## Ni2GeSi in Pmn21, (100) surface, 10.1 Å film
PBEsol results
work function: 4.80 eV

## (100) rutile vanadium dioxide surface in P4₂/mnm, #136, 4.5 Å film
PBEsol results
work function: 5.39 eV
experiment: VO2 (P21/c): work function 4.81 eV

## (110) L21 MnNi₂Sb surface, 8.4 Å film
PBE results
work function: 4.37 eV

## (100) NiRu₂Si₆ surface in Immm, #71, 3.9 Å film
PBE results
work function: 4.71 eV

## SnGe in P-6m2, (0001) surface, 14.4 Å film, hydrogen-capped
PBEsol results
work function: 4.48 eV

## (111) bcc potassium surface, 16.6 Å film
r2SCAN results
work function: 2.18 eV
experiment: K (bcc, Im-3m): work function 2.3 eV (polycrystal, photoelectric)

## (110) N₅Ti₃VZr surface in I4mm, #107, 4.3 Å film
r2SCAN results
remark: doubtful
work function: 2.60 eV

## MnPSe3, sheet
PBEsol results
work function: 4.78 eV

## (100) tetragonal diplatinum silicide surface, 9.9 Å film
revPBE results
work function: 4.90 eV
experiment: Pt2Si (I4/mmm): work function 5.6 eV

## (101̄0) BaCu surface in P6₃/mmc, #194, 11.6 Å film
PBE results
work function: 2.66 eV
experiment: BaCu (P63/mmc): work function 2.5 eV

## NiGe (nickel germanide), (100)-cut slab, about 8 Å thick
PBE+SOC results
work function: 4.44 eV

## (110) Cr₂MoN₂Nb surface in P4mm, #99, 4.2 Å film
PBE results
remark: doubtful
work function: 4.02 eV

## (100) C₃Hf₂N₃Zr₄ surface in C2/m, #12, 4.9 Å film
PBE results
work function: 3.29 eV

## SiC in R-3m, (11-20) surface, 10.8 Å film
PBE results
work function: 4.79 eV
experiment: SiC (phase not stated): work function 3.5 eV (effective Richardson value, thermionic emission)

## ordered MoSi₀.₅Ge₀.₅, (100)-cut slab, about 10 Å thick, with V for the outermost Mo
PBEsol results
work function: 4.32 eV

## (112̄0) theta-tantalum nitride surface in P6̄m2, #187, 5.9 Å film
PBE results
work function: 4.44 eV
experiment: TaN (phase not stated): work function 4.3 eV (film, approximate, gate metal)